| compound | symmetry | case | functional | remark | electron affinity χ [eV] | experiment |
|---|---|---|---|---|---|---|
| high-temperature clinoenstatite (MgSiO3) | C2/c | (001) surface, 7.4 Å film | LDA | - | 3.20 | - |
| zinc-blende SiGe | F-43m | (110) surface, 9.9 Å film, hydrogen-capped | PBE | - | 3.44 | - |
| ordered Cd0.5Zn0.5S(11-20) | R3m | film thickness 3.9 Å | PBE+D3(BJ) | - | 3.61 | - |
| Ca2SnO4 (calcium orthostannate) | Pbam | (010)-oriented surface, film thickness 14.5 Å | PBE+D3(BJ) | - | 2.51 | - |
| SnGeSe2 | Pmc21 | sheet, 1 layer | r²SCAN+rVV10 | doubtful | 3.65 | - |
| InGaSSe | P63mc | sheet, 2 layers | rVV10 | doubtful | 4.91 | - |
| Li2NbBiO6(11-20) | R-3 | film thickness 5.2 Å | PBEsol | - | 5.61 | - |
| rock-salt magnesium sulfide(001) | Fm-3m | film thickness 12.9 Å | SCAN | - | 2.38 | - |
| wurtzite mercury sulfide(10-10) | P63mc | film thickness 3.6 Å | WC | - | 3.87 | - |
| B3Sb2As(100) | Imm2 | film thickness 3.6 Å | r2SCAN | - | 4.08 | - |
| hexagonal cadmium telluride(10-10) | - | film thickness 7.9 Å | PBEsol | - | 3.92 | CdTe (F-43m): electron affinity = 4.28 eV (p-type) |
| TiS2 (titanium disulfide) | - | 2D form | PBE | - | 5.72 | - |
| ordered InP0.5Sb0.5(11-20) | P3m1 | film thickness 8.9 Å | r2SCAN | - | 3.82 | - |
| SrHfSbBi | R3m | (11-20) surface, 8.5 Å film | optB88-vdW | - | 3.81 | - |
| zinc-blende indium phosphide(110) | F-43m | film thickness 8.3 Å | HSE06@PBE | - | 3.68 | electron affinity = 4.4 eV ((110) face, derived from the photoelectric threshold) |
| ordered GeS0.5Te0.5(010) | Cm | film thickness 16.1 Å | HSE06 | - | 3.89 | - |
| MgSc2GeO6 | P21/c | (010) surface, 5.3 Å film | HSE06 | - | 2.50 | - |
| chalcopyrite ZnGeP2 | I-42d | (110) surface, 5.8 Å film | LDA | - | 5.34 | ZnGeP2 (I-42d): electron affinity = 3.58 eV |
| InGa2P3(100) | Imm2 | film thickness 7.9 Å | HSE06@PBE | - | 3.76 | - |
| ordered Mg0.6Zn0.4O(010) | Immm | film thickness 8.6 Å | PBE+D3(BJ) | - | 2.82 | - |
| Mg2SnSiN4(100) | I-4 | film thickness 9.4 Å | PBEsol | - | 5.07 | - |
| CrOCl | - | sheet | LDA | - | 4.97 | - |
| Sn2AsBr | Pmn21 | sheet, 1 layer | PBE | - | 4.66 | - |
| Hg2ZnTe3 | - | thin film exposing the (010) face, ~13 Å thick ({110} of the parent cubic lattice), outermost Te replaced by S | r²SCAN+D3(BJ)-ATM | - | 4.65 | - |